Compound, Symmetry, System, Method, Remark, Result, measured
monoclinic In2GaN3, Pm, -, PET-OMat-S (machine-learned potential), -, lowest optical phonon at the zone centre (negative if imaginary) 79.37 cm⁻¹, -
rhombohedral Cu3TeS3Cl, R3m, +0.8% equibiaxial strain in (0001), SevenNet-0 (machine-learned potential), -, volume 21 Å³/atom, unstrained Cu3TeS3Cl (R3m): volume = 20.25 Å³/atom (diffraction)
rocksalt silver chloride, Fm-3m, "uniaxial ε_[110] = +1.5%, ε_⊥ = 0", PBEsol, -, "energy relative to the unstrained cell 0.807 meV/atom; uniaxial stress, positive in tension 0.972 GPa", -
CrHI, P63/mmc, -, BLYP, -, density of states within about 0.2 eV of the Fermi level 0.266 states/eV per atom; spin polarisation near the Fermi level 100 %; largest spin moment on one atom 3.704 μB, -
fluorite TiO2, Fm-3m, -, LDA, -, lowest optical phonon at the zone centre (negative if imaginary) 98.21 cm⁻¹, -
trigonal NbWS2Se2, P3m1, -1.6% equibiaxial strain in (0001), GFN1-xTB (tight binding), -, calculated band gap 0.0 eV, -
hexagonal-diamond germanium, P6_3/mmc, under an applied pressure of 3 GPa, AM05, -, calculated band gap 0.0 eV, -
orthorhombic Ga3PAs2, Imm2, -, PBEsol, without LO-TO splitting, highest zone-center phonon frequency 354 cm-1, -
Ti2Te3, P-31c, -, r2SCAN, -, density of states within about 0.4 eV of the Fermi level 0.736 states/eV per atom, -
tetragonal barium ditelluride, I4/mcm, -1% equibiaxial strain in (001), PET-OMAD-S (machine-learned potential), without LO-TO splitting, highest zone-center phonon frequency 171 cm-1, -
PtNi3GeSi3, Pm, +0.5% biaxial strain in the (001) plane, PBEsol, -, "density of states within about 0.2 eV of the Fermi level 0.281 states/eV per atom; energy relative to the unstrained cell 0.575 meV/atom; mean in-plane stress, positive in tension 1.331 GPa", -
orthorhombic HfTiSi2, Pmmm, -, PBEsol, -, density of states within about 0.2 eV of the Fermi level 0.490 states/eV per atom; mean Fermi velocity 4.614 10⁵ m/s, -